Simulation summary

Al2Ge2O7 (C2/c) by r2SCAN, Reuss's bound at 300 K -> r2SCAN-calculated K_Reuss at 300 K 114.4 GPa
Ta3LiB8 (P6/mmm) by r2SCAN, Reuss's bound at 300 K -> r2SCAN-calculated K_Reuss at 300 K 178.2 GPa
L11 CuNi (R-3m) by r2SCAN, Reuss's bound at 300 K -> r2SCAN-calculated K_Reuss at 300 K 180.4 GPa
Y6Sr2BaO12 (P-6) by r2SCAN, Reuss's bound at 300 K -> r2SCAN-calculated K_Reuss at 300 K 116.6 GPa
Al3Si (Pm-3m) by r2SCAN+rVV10, Reuss's bound at 300 K -> r2SCAN-calculated K_Reuss at 300 K 81.4 GPa
cadmium cyanamide (R-3m) by r2SCAN, Reuss's bound at 300 K -> r2SCAN-calculated K_Reuss at 300 K 86.3 GPa
Pd3Cu13 (P4/mmm) by r2SCAN, Reuss's bound at 300 K -> r2SCAN-calculated K_Reuss at 300 K 156.6 GPa
Sn2GaFe3 (P6/mmm) by r2SCAN, Reuss's bound at 300 K -> r2SCAN-calculated K_Reuss at 300 K 100.0 GPa
Ag8Cu (I4/mmm) by r2SCAN, Reuss's bound at 300 K -> r2SCAN-calculated K_Reuss at 300 K 97.3 GPa
pyrochlore lutetium stannate by r2SCAN, Reuss's bound at 300 K -> r2SCAN-calculated K_Reuss at 300 K 184.2 GPa
Sr5Sn2As6 (Pbam) by r2SCAN+rVV10, Reuss's bound at 300 K -> r2SCAN-calculated K_Reuss at 300 K 42.8 GPa
FeSi-type osmium monosilicide by r2SCAN, Reuss's bound at 300 K -> r2SCAN-calculated K_Reuss at 300 K 219.2 GPa
Al2InSc2 (P4/mbm) by r2SCAN, Reuss's bound at 300 K -> r2SCAN-calculated K_Reuss at 300 K 71.3 GPa
SrTe3O8 (C2/c) by r2SCAN, Reuss's bound at 300 K -> r2SCAN-calculated K_Reuss at 300 K 41.8 GPa
HgNi2Y2 (Cmmm) by r2SCAN, Reuss's bound at 300 K -> r2SCAN-calculated K_Reuss at 300 K 81.0 GPa
Al2GeTe (I-42d) by r2SCAN, Reuss's bound at 300 K -> r2SCAN-calculated K_Reuss at 300 K 54.1 GPa
Al2Zn (P-3m1) by r2SCAN, Reuss's bound at 300 K -> r2SCAN-calculated K_Reuss at 300 K 83.1 GPa
Pd6MnNb (P4/mmm) by r2SCAN, Reuss's bound at 300 K -> r2SCAN-calculated K_Reuss at 300 K 173.5 GPa
two-layer pseudowollastonite (CaSiO3) (C2/c) by r2SCAN, Reuss's bound at 300 K -> r2SCAN-calculated K_Reuss at 300 K 81.8 GPa; vs measured: bulk modulus = 76 GPa (single crystal, single-crystal XRD in diamond anvil cell to 13.6 GPa)
Ti3GaN2 (P63/mmc) by r2SCAN, Reuss's bound at 300 K -> r2SCAN-calculated K_Reuss at 300 K 187.4 GPa
Mn3YBa2O7 (Pmmm) by r2SCAN, Reuss's bound at 300 K -> r2SCAN-calculated K_Reuss at 300 K 121.1 GPa
Sc6Ni16Ge7 (Fm-3m) by r2SCAN, Reuss's bound at 300 K -> r2SCAN-calculated K_Reuss at 300 K 149.3 GPa
Ni7Gd2 (R-3m) by r2SCAN, Reuss's bound at 300 K -> r2SCAN-calculated K_Reuss at 300 K 138.5 GPa
Al2Nb3N (P4132) by r2SCAN, Reuss's bound at 300 K -> r2SCAN-calculated K_Reuss at 300 K 200.7 GPa